Computed values

HfTi3O8 in P2/m was studied in GFN1-xTB (tight binding), where its directionally averaged hole effective mass (harmonic mean) equals 0.862 mₑ.
AlGa3P2Sb2 in I2_12_12_1, no. 24 was studied in GGA-PBE (remark: doubtful: the gap is so narrow that the bands may be inverted), where its directionally averaged hole effective mass (harmonic mean) equals 0.080 mₑ.
ScGaCu2O4 in P-3m1, no. 164 was studied in DFT-LDA (remark: doubtful), where its directionally averaged hole effective mass (harmonic mean) equals 1.028 mₑ.
Within GGA-PBEsol, Ga2InP3 in I-4m2, no. 119 (uniaxial strain ∥ [100]: -3.6%, transverse dimensions constant) is found to have a directionally averaged hole effective mass (harmonic mean) of 0.202 mₑ, a strain energy of 13.46 meV/atom and a σ_uniaxial (tensile > 0) of -5.663 GPa.
Within GLLB-SC, α-cristobalite germanium dioxide is found to have a directionally averaged hole effective mass (harmonic mean) of 3.208 mₑ.
β-chromium phosphate in Cmcm, no. 63 was studied in r2SCAN meta-GGA (remark: not the ground state), where its directionally averaged hole effective mass (harmonic mean) equals 2.223 mₑ and its maximum atom-resolved spin moment equals 2.862 Bohr magnetons. Measurements on it find an ordered moment of 2.55 μB (for Cr, give or take 0.1, at 5 K, by neutron diffraction, on a powder).
ScLiAg2Br6 in Fm-3m, no. 225 (6 GPa) was studied in GLLB-SC (remark: doubtful), where its directionally averaged hole effective mass (harmonic mean) equals 0.980 mₑ.
Within r2SCAN meta-GGA, an isolated sheet of ZnTeMoO6 (cell parameters taken from CdTeMoO6) (remark: doubtful) is found to have a directionally averaged hole effective mass (harmonic mean) of 2.937 mₑ.
Mg3SeTe2 in Imm2, no. 44 was studied in TPSS, where its directionally averaged hole effective mass (harmonic mean) equals 0.780 mₑ.
Within mBJ, NaCrO2 (sodium chromite) in C2/m, no. 12 (biaxial ε_∥ = -1.5%, (001) plane) is found to have a directionally averaged hole effective mass (harmonic mean) of 3.024 mₑ and a maximum atom-resolved spin moment of 2.715 Bohr magnetons.
Within DFT-LDA, CrVRbO6 in Imma, no. 74 (6 GPa) is found to have a directionally averaged hole effective mass (harmonic mean) of 0.833 mₑ.
Sc7GaN8 in C2/m was studied in GGA-PBE (remark: doubtful: the gap is so narrow that the bands may be inverted), where its directionally averaged hole effective mass (harmonic mean) equals 0.412 mₑ.
Within GGA-PBE, HfGeZr2S8 in C222, no. 21 (remark: doubtful) is found to have a directionally averaged hole effective mass (harmonic mean) of 0.908 mₑ.
An isolated sheet of GeSnSe4 (strained +0.8% along both in-plane axes) was studied in DFT-LDA (remark: doubtful: the gap is so narrow that the bands may be inverted), where its directionally averaged hole effective mass (harmonic mean) equals 0.373 mₑ.
HfMg2GeO6 in R3, no. 146 was studied in GGA-PBE (remark: doubtful), where its directionally averaged hole effective mass (harmonic mean) equals 1.698 mₑ.
HfGeO4 (hafnium germanate) in P-42_1m, no. 113 (biaxial ε_∥ = -1.2%, (001) plane) was studied in GGA-PBEsol, where its directionally averaged hole effective mass (harmonic mean) equals 1.856 mₑ, its strain energy equals 4.003 meV/atom and its mean in-plane stress (negative in compression) equals -4.625 GPa.
Be2KBO3F2 in R32, no. 155 (+0.8% strain applied along the [11-20] axis) was studied in GGA-PBEsol (remark: doubtful), where its directionally averaged hole effective mass (harmonic mean) equals 2.562 mₑ.
Within r2SCAN meta-GGA, SnSiO4 in P2, no. 3 (3 GPa) is found to have a directionally averaged hole effective mass (harmonic mean) of 2.381 mₑ.
VMgAsO6 in Cm, no. 8 (3 GPa) was studied in GGA-PBEsol (remark: doubtful), where its directionally averaged hole effective mass (harmonic mean) equals 3.195 mₑ.
Within GGA-PBE, NbTaLi2O6 in R3, no. 146 (biaxial ε_∥ = +0.75%, (0001) plane) is found to have a directionally averaged hole effective mass (harmonic mean) of 1.855 mₑ, a strain energy of 1.024 meV/atom and a mean in-plane stress (negative in compression) of 2.272 GPa.
La2GeBr2 in R-3m, no. 166 was studied in r²SCAN+D3(BJ) (remark: doubtful), where its directionally averaged hole effective mass (harmonic mean) equals 0.913 mₑ.
Within DFT-LDA, 3R-MoS2 in R3m (+2.25% shear strain between [0001] and [11-20]) is found to have a directionally averaged hole effective mass (harmonic mean) of 0.653 mₑ, a strain energy of 0.685 meV/atom and a shearing stress (τ) of 0.597 GPa. Experimentally, unstrained MoS2 (2H, P63/mmc) has a hole mass of 0.8 m_e (in the basal plane, 20 K, ARPES).
Within DFT-LDA, GaScN2 in R-3m, no. 166 (-1.5% strain applied along the [11-20] axis) is found to have a directionally averaged hole effective mass (harmonic mean) of 0.658 mₑ.
Within r2SCAN meta-GGA, AsAlO3 in R3m, no. 160 (6 GPa) is found to have a directionally averaged hole effective mass (harmonic mean) of 1.380 mₑ.
CdSiCS in P3m1, no. 156 (-1.5% strain applied along the [0001] axis) was studied in GGA-PBEsol, where its directionally averaged hole effective mass (harmonic mean) equals 0.486 mₑ, its strain energy equals 3.432 meV/atom and its σ_uniaxial (tensile > 0) equals -4.625 GPa.
Mg3ZnSi2O8 in Pmc21 was studied in GGA-PBEsol (remark: doubtful), where its directionally averaged hole effective mass (harmonic mean) equals 9.232 mₑ.
Within PBE+U, GaInCu2O4 in P-3m1, no. 164 (+2.4% strain applied along the [1-100] axis) (remark: doubtful) is found to have a directionally averaged hole effective mass (harmonic mean) of 2.224 mₑ.
GeCSi2O8 in C2 was studied in PW91, where its directionally averaged hole effective mass (harmonic mean) equals 2.422 mₑ.
Li6Cl5I in Cmmm was studied in GGA-PBEsol, where its directionally averaged hole effective mass (harmonic mean) equals 0.974 mₑ.
Within rev-vdW-DF2, Nb2BiTaLi4O12 in R3, no. 146 (-3% strain applied along the [0001] axis) (remark: doubtful) is found to have a directionally averaged hole effective mass (harmonic mean) of 4.011 mₑ.
Pb2KTlI6 in P4/mmm, no. 123 was studied in GGA-PBEsol, where its directionally averaged hole effective mass (harmonic mean) equals 0.146 mₑ.
Within optB88-vdW, GeSnS2Se2 in P3m1, no. 156 (remark: doubtful: the gap is so narrow that the bands may be inverted) is found to have a directionally averaged hole effective mass (harmonic mean) of 0.461 mₑ.